Simulation summary

Crystal; Symmetry; Theory; Remark; Calculated band gap [eV]; experiment
KP3O8; No. 147; HSE; -; 7.28; -
Bi2FeAlO6; Pc; HSE; -; 3.17; -
LuBiO4; No. 13; HSE; -; 2.02; -
Ca3Pt2Al; Fd-3m; r²SCAN; -; 0.00; -
Cd3ZnS4; No. 31; HSE; -; 2.40; -
Ho2O2Se; P-3m1; HSE; 4f levels left out; 3.15; -
LaSeS; No. 14; r²SCAN; -; 0.12; -
Cu2CdSiTeSe3; No. 8; HSE; -; 1.40; -
β-Zn3(PO4)2; P21/c; r²SCAN; -; 4.15; -
Th(NO3)2(OH)2·2H2O; No. 15; HSE; -; 5.72; -
KBaNbS4; No. 62; HSE06 with spin-orbit coupling; -; 2.97; -
Ag16MgBe7Si8Te32; No. 82; HSEsol; -; 1.70; -
BaSe2S; No. 113; HSE; -; 1.92; -
olivine-type magnesium thioaluminate; -; HSE; -; 4.04; band gap = 4.14 eV (single crystal, 300 K, optical energy gap)
Sc11GaAl12N24; Pm; HSE; -; 4.41; -
aluminum orthophosphate; No. 82; HSE; -; 7.81; AlPO4 (phase not stated): optical gap = 8.1 eV